Computed values

As measured, Ga (Cmcm) has a volume of 18.68 Å³/atom (257 K, diffraction). According to DFT (PBEsol), hcp Ga has a volume of 17.9 Å³/atom.
At the SevenNet-0 (machine-learned potential) level, La2Pd2PNO2 (P4mm) (remark: doubtful: it relaxed to a cell whose proportions differ from the given one's by over 8%) shows a volume of 17.1 Å³/atom.